Simulation summary

[HSE06 hybrid DFT] InGa2Al3P6 in C2, (100) surface, 5.9 Å film: calculated minimum vertical band gap = 1.296 eV
[HSE06 hybrid DFT] Pb₂GeBr₆ in P3̄1m, ultrathin sheet, 2 layers: ionization potential = 7.10 eV
[r²SCAN+SOC] Ta₂AuAl (100) surface in I4/mmm, 9.7 Å film: calculated bandgap energy = 0.00 eV
[r2SCAN meta-GGA] RuSn2 in I4/mcm, Ti substituting for Sn, 1 in 16: lattice parameter a = 6.352 Å, length of lattice vector c = 5.768 Å, average distance from the impurity site to the 15 nearest atoms = 3.195 Å, volume change per atom = -0.942 %
[HSE06 hybrid DFT] Y6NiIn2 in P-62m, Lu substituting for Y (14-fold site), 1 in 18: near-Fermi-level density of states (DOS, window half-width ≈ 0.4 eV) = 0.952 states/eV per atom
[r2SCAN meta-GGA] La₃NPBi (010) surface in P2₁/m, 6.5 Å film: surface energy σ = 1.01 J/m²
[DFT (PBEsol)] CeSbTe in P4/nmm: volume per atom = 28.1 Å^3/atom; vs experiment: CeSbTe (Pnma): volume 30.15 Å³/atom (diffraction)
[rev-vdW-DF2] MgAuZn₂ (100) surface in I4̄m2, 10.1 Å film (remark: doubtful: it includes the strain energy of another functional's geometry): surface energy σ = 1.04 J/m²